[r2SCAN] Ge2Mg2PSb3 in #5: volume = 28.7 Å^3/atom
[PBEsol] CoGeRuZr in #216: bulk modulus B = 206 GPa
[rev-vdW-DF2] Se8SnTa2V in #156, uniaxially strained by -2% along [11-20]: electronic DOS in a window of about ±0.4 eV centered on the Fermi energy = 0.522 states/eV per atom, spin polarization near EF = 25.12 %, largest local spin magnetic moment μ_spin = 1.208 Bohr magnetons, E_strained − E_unstrained = 3.306 meV per atom, uniaxial stress (tension positive) = -2.208 GPa
[r2SCAN] Sc8BiSbTe6 in Fmm2, +2% uniaxial strain along [010]: longest Bi–X distance (X = first-shell neighbor) = 2.981 Å, average strain perpendicular to the loading direction = -0.798 %
[PBEsol] IrCo3Ni in Imm2: unit-cell parameter a = 2.553 Å, unit-cell parameter b = 3.507 Å, c lattice constant = 12.48 Å, theoretical density = 12.71 g cm⁻³, avg. NN distance rNN = 2.424 Å
[mBJ] CdMnSe2 in Cm: largest local spin magnetic moment μ_spin = 4.242 Bohr magnetons
[PET-OMat-S (machine-learned potential)] YCuZnIn2 in I4mm: volume = 21.1 Å^3/atom
[HSE06] rock-salt neptunium monoselenide: electronic DOS in a window of about ±0.2 eV centered on the Fermi energy = 1.137 states/eV per atom, spin polarization near EF = 68.23 %, largest local spin magnetic moment μ_spin = 3.706 Bohr magnetons [measured: ordered moment 1.3 μB (for Np)]
[HSE06] Ga2Al5P4As3 in R3m, +0.5% biaxial strain in the (10-10) plane: c lattice constant = 67.71 Å, theoretical density = 3.422 g cm⁻³, avg. NN distance rNN = 2.395 Å, min. As–1NN distance = 2.427 Å, longest As–X distance (X = first-shell neighbor) = 2.465 Å, out-of-plane strain ε⊥ for the (10-10) orientation = -0.306 %
[vdW-DF-C09] InSb in R-3m: volume = 28.2 Å^3/atom [measured: InSb (F-43m): volume 34.12 Å³/atom (diffraction)]
[r2SCAN] LaW2SiGeC in P4mm, on the lattice of LaCr2SiGeC: elastic tensor component C33 = 305.6 GPa, elastic tensor component C44 = 112.7 GPa, polycrystalline Poisson's ratio ν (Hill average) = 0.271, polycrystalline longitudinal sound velocity = 6.174 km/s, polycrystalline transverse sound velocity = 3.463 km/s, Debye temperature from elastic constants = 461.3 K
[WC] B4Mo3 in #71, at the lattice parameters of Cr3B4: electronic DOS in a window of about ±0.2 eV centered on the Fermi energy = 0.336 states/eV per atom
[v2-sregTM] L12-ordered Fe3Pt, uniaxially strained by +3% along [110] (remark: doubtful: the cells may differ in a second way, such as a distortion that only some of them made, so their differences needn't come from the stated change): electronic DOS in a window of about ±0.2 eV centered on the Fermi energy = 0.786 states/eV per atom
[PBEsol+DMFT] Co4GeMn2Si in #123: largest local d moment surviving at long times in the paramagnet = 3.370 Bohr magnetons, largest instantaneous d-shell moment m_inst = 3.553 Bohr magnetons
[EV93] Ba2CaMoO6 in C2/m: calculated E_gap = 2.49 eV
[PBEsol] Cd4Mg3Se7 in #160: volume = 27.3 Å^3/atom